Calculated properties

C₅H₄Cl₂OS₂ in No. 15 | HSE06+D3(BJ) | bulk elastic modulus: 11 GPa
GeSi5 in P3m1 | PET-OMat-S (machine-learned potential) | mean atomic volume: 20.9 Å^3/atom
Y2Au3Si in Pmm2, +1.5% biaxial strain in the (100) plane | DFT (PBEsol) (remark: doubtful) | strain energy Es: 7.366 meV atom⁻¹
SiSb in No. 160 | HSE06+D3(BJ) | computed band gap Eg: 0.00 eV
PtSn₂HfS₈ in No. 156, under biaxial strain of +3.6% in the (0001) plane | r2SCAN+rVV10 | strong-absorption onset (α = 10 μm⁻¹): 1.912 eV | optical reflectance for 589 nm light: 33.71 % | refractive index at 589 nm: 3.543 | 589 nm extinction coefficient: 0.861 | refractive index at 193 nm: 2.224 | 193 nm extinction coefficient: 1.758
SrCaSTe in No. 160 | DFT (PBEsol) (remark: without LO-TO splitting) | highest Γ-point phonon frequency: 218 cm-1
HgCs₄P₂ in No. 166 | PET-OMAD-S (machine-learned potential) | bulk elastic modulus: 15 GPa
C₄Cl₆Ge₂O₄Ru in No. 14 | r2SCAN+rVV10 | mean atomic volume: 21.2 Å^3/atom [lab value: volume 22.58 Å³/atom (diffraction)]
Te in P3121, +1.8% shear strain between [11-20] and [1-100] | WC | strain energy Es: 0.714 meV atom⁻¹ | τ_shear: 0.383 GPa
SnHg₂S₂Te in No. 139, at 3 GPa | DFT (r2SCAN) | (V − V0)/V0: -5.015 %
PdRu₂Si₂ in No. 127 | DFT (PBEsol) | mean atomic volume: 13.2 Å^3/atom
TiAl3-type Pd₃Ta, +2.4% axial strain in the [100] direction | DFT (r2SCAN) | mean density of states in a window of roughly ±0.2 eV centred on EF: 0.351 states/eV per atom | average Fermi velocity: 5.449 10⁵ m/s | strain energy Es: 4.188 meV atom⁻¹ | uniaxial stress (tension positive): 3.653 GPa
1T-PdSe2 in P-3m1 | r2SCAN+rVV10 | ΔHf: -0.33 eV atom⁻¹
DyAuPd4 in F-43m | DFT (PBEsol) (remark: doubtful) | mean density of states in a window of roughly ±0.2 eV centred on EF: 1.893 states/eV per atom
InB₆N₄P₃ in No. 44 | hybrid DFT (HSE06) | computed band gap Eg: 0.96 eV
Mg2ScPd3 in P4/mmm | DFT (r2SCAN) | computed band gap Eg: 0.00 eV
Ca₂SiO₄ in No. 139, at 16 GPa | vdW-DF3-opt2 | mean atomic volume: 9.8 Å^3/atom [lab value: Ca2SiO4 (P21/c) at ambient pressure: volume 12.36 Å³/atom (diffraction)]
Ga₂CoTi₆ in No. 189 | DFT (PBEsol) | mean atomic volume: 15.4 Å^3/atom
TaNb10 in C2/m | DFT (r2SCAN) | smallest first-neighbour distance of niobium: 2.843 Å | longest Nb bond length in the first coordination shell: 2.873 Å
InPtTi₆ in No. 200 | rev-vdW-DF2 | mean density of states in a window of roughly ±0.2 eV centred on EF: 1.211 states/eV per atom
Al₂CoW₂Nb in No. 51 | SevenNet-0 (machine-learned potential) (remark: doubtful: it relaxed to a cell whose proportions differ from the given one's by over 8%) | min. optical phonon freq. at Γ (imag. as negative): 33.25 cm-1
In₄Ag₃ in No. 12 | SevenNet-0 (machine-learned potential) | Hill shear modulus: 6.18 GPa | VRH-averaged elastic modulus E: 17.78 GPa | Hill-averaged Poisson ratio: 0.439
Hg₃PbS₄ in No. 215 | MACE-MPA-0 (machine-learned potential) | ΔHf: -0.16 eV atom⁻¹
Hf₅CN₄ in No. 166 | MACE-MPA-0 (machine-learned potential) | C44: 161.0 GPa | Hill-averaged Poisson ratio: 0.268 | speed of sound (longitudinal, polycrystalline): 5.921 km s⁻¹ | polycrystalline transverse sound velocity: 3.335 km s⁻¹ | elastic Debye temperature θD: 485.2 K